DFT results

According to B3PW91, BaVBiO6 [#149] has a calculated smallest direct gap of 2.577 eV.
In experiments on WSnO4 (β, P213), the optical gap is 2.91 eV (powder, microcubes). At the DD-r2SCANH level, WSnO4 [#52] shows a calculated smallest direct gap of 2.748 eV.
According to DD-r2SCANH, YCd2SbO6 [R3] has a calculated smallest direct gap of 4.510 eV.
In the lab, unstrained CdP2 (P43212) shows a band gap of 2.02 eV (single crystal, 293 K). At the HSE06 level, alpha-CdP2 (-0.5% uniaxial strain along [010]) shows a calculated smallest direct gap of 2.483 eV.